With GGA-PBEsol, we obtain for tetragonal Pb<sub>3</sub>GeTe<sub>8</sub> in P422, tetragonal a DOS within ~0.4 eV of E<sub>F</sub> of 0.235 states/eV per atom and a largest normal-mode wavenumber at the simulation cell's Brillouin-zone center of 160.4 1/cm.
With PET-MAD-S 1.6 (machine-learned potential), we obtain for rhombohedral NbSiC<sub>2</sub> in R3m, rhombohedral a softest optical mode frequency at q = 0 (negative if unstable) of 176.0 1/cm.
With HSE, we obtain for tetragonal LaZrPd<sub>2</sub> in P4/mmm, tetragonal (remark: doubtful: it includes the strain energy of another functional's geometry) an E<sub>f</sub> of -0.78 eV per atom.
Calculations on orthorhombic CH<sub>3</sub>Cl in Cmc2<sub>1</sub>, orthorhombic (at 6 GPa) with PET-OMat-S+D3(BJ) (machine-learned potential) yield a volume per atom of 8.8 Å3/atom.
Calculations on TiMoP2 in P-3m1 with r²SCAN yield an E<sub>f</sub> of -0.93 eV per atom.
Calculations on KPbSb in P4/nmm with PET-OMAD-S (machine-learned potential) yield a B<sub>0</sub> of 19 GPa.
With GGA-PBEsol, we obtain for VO in P4/nmm a DOS within ~0.2 eV of E<sub>F</sub> of 0.723 states/eV per atom and a mean carrier speed at the Fermi energy of 3.573 10⁵ m/s.
Calculations on triclinic InAl in P-1, triclinic (on the lattice of InSn) with r²SCAN yield a theoretical VBM–CBM gap of 0.00 eV.
Experiment gives AgGaS2 (I-42d) a band gap of 2.75 eV (298 K). Calculations on chalcopyrite AgGaS2 in I-42d with DD-r2SCANH yield a theoretical VBM–CBM gap of 2.59 eV.
Calculations on monoclinic BiSbS<sub>2</sub>Te in P2/m, monoclinic with rVV10 (remark: doubtful: the cell and its end members may not have kept one structure) yield an energy of mixing ΔE<sub>mix</sub> (reference states: Bi<sub>2</sub>S<sub>2</sub>Te and Sb<sub>2</sub>S<sub>2</sub>Te, both in space group R-3m) of 0.230 meV atom⁻¹.
Calculations on cubic LiZrRuSb in F-43m, cubic with SCAN+rVV10 yield a hole effective mass m<sub>h</sub>* harmonically averaged over directions of 0.627 m_0.
With HSE, we obtain for rhombohedral InAl<sub>4</sub>P<sub>5</sub> in R3m, rhombohedral a volume per atom of 21.5 Å3/atom.
With GGA-PBEsol, we obtain for tetragonal HfTa<sub>3</sub>In<sub>8</sub> in I4/mmm, tetragonal an E<sub>f</sub> of 0.02 eV per atom.
With HSE, we obtain for tetragonal Y<sub>2</sub>CuZn in P4/mmm, tetragonal a softest optical mode frequency at q = 0 (negative if unstable) of 90.73 1/cm.
In the lab, unstrained MgGa2O4 (spinel, Fd-3m) shows a static permittivity of 11.7. Calculations on orthorhombic MgGa<sub>2</sub>O<sub>4</sub> (magnesium gallate) in Cmcm, orthorhombic (on the lattice of MgAl2O4) with GGA-PBEsol yield a static dielectric constant κ of 18.6.
Calculations on BiSbTe3 in P2/m with MACE-MPA-0+D3(BJ) (machine-learned potential) yield a volume per atom of 32.8 Å3/atom.
Calculations on tetragonal Na<sub>2</sub>RuO<sub>2</sub>Cl<sub>4</sub> in I4/mmm, tetragonal with LDA yield an E<sub>f</sub> of -1.32 eV per atom.
Calculations on cubic TaNi<sub>2</sub>In in Fm-3m, cubic with GGA-PBEsol yield a C<sub>44</sub> of 98.22 GPa, an isotropic Poisson ratio (VRH) of 0.361, a longitudinal acoustic velocity (polycrystalline average) of 4.782 km/s, a transverse sound velocity v<sub>t</sub> of the polycrystalline aggregate of 2.233 km/s and a Debye temperature derived from elastic moduli of 309.3 K.
With HSE, we obtain for orthorhombic Sc<sub>2</sub>ZrN<sub>3</sub> in Immm, orthorhombic (-1.5% uniaxial strain along [010], other dimensions held) (remark: without LO-TO splitting) a maximum zone-center phonon frequency (no LO-TO splitting) of 565 1/cm.
Measurements on unstrained Si (Fd-3m) find a volume of 20.02 Å³/atom (300 K, diffraction). Calculations on open-framework silicon (Si24) (-0.8% uniaxial strain along [010]) with SevenNet-l3i5 (machine-learned potential) yield a volume per atom of 21.9 Å3/atom.
Calculations on tetragonal Rb<sub>2</sub>Zn<sub>2</sub>H<sub>4</sub>ClF in I4/mmm, tetragonal with rVV10 yield a volume per atom of 15.8 Å3/atom.
With AM05, we obtain for orthorhombic TaTiMo<sub>2</sub>P<sub>4</sub> in Amm2, orthorhombic a DOS within ~0.2 eV of E<sub>F</sub> of 0.353 states/eV per atom.
Calculations on hexagonal Mn<sub>3</sub>N in P6<sub>3</sub>22, hexagonal with HSE (remark: not the ground state) yield a DOS within ~0.2 eV of E<sub>F</sub> of 0.317 states/eV per atom, a spin polarisation near the Fermi level of -86.28 % and a largest atomic spin magnetic moment of 3.888 Bohr magnetons.
Calculations on orthorhombic SrPbHf<sub>2</sub>O<sub>6</sub> in Imm2, orthorhombic with HSE yield a theoretical VBM–CBM gap of 4.60 eV.
With HSE, we obtain for hexagonal LiBaSb in P6<sub>3</sub>/mmc, hexagonal a theoretical E<sub>g</sub>^dir of 1.466 eV.
Calculations on orthorhombic Au<sub>6</sub>LiAg in Cmmm, orthorhombic with AM05 yield a DOS within ~0.4 eV of E<sub>F</sub> of 0.277 states/eV per atom.
Calculations on hexagonal CaCuAl in P-62m, hexagonal with LDA yield a DOS within ~0.2 eV of E<sub>F</sub> of 0.549 states/eV per atom.
Calculations on K2PBr5 in C2 with LDA yield a hole effective mass m<sub>h</sub>* harmonically averaged over directions of 1.645 m_0.
With HSE, we obtain for cubic Fr<sub>2</sub>NaTlF<sub>6</sub> in Fm-3m, cubic an E<sub>f</sub> of -2.49 eV per atom.
With HSE, we obtain for monoclinic Ga<sub>2</sub>S<sub>2</sub>Te in Cc, monoclinic an a-axis length of 11.63 Å, a unit cell dimension b of 7.091 Å, a cell length c of 7.493 Å, a mass per unit volume of 4.171 g cm⁻³, an interaxial angle β in the conventional cell of 121.4 ° and a d<sub>max</sub> from S to its first coordination shell of 2.366 Å.
Calculations on Ge5Si2C in P3m1 with r²SCAN (remark: without LO-TO splitting) yield a maximum zone-center phonon frequency (no LO-TO splitting) of 743 1/cm.
With rMS-RPBEl, we obtain for hcp hafnium in P6<sub>3</sub>/mmc, hexagonal a (ρλ)_ab of 14.93 10⁻¹⁶ Ω m² and a ρλ figure of merit for c-axis transport of 11.62 10⁻¹⁶ Ω m².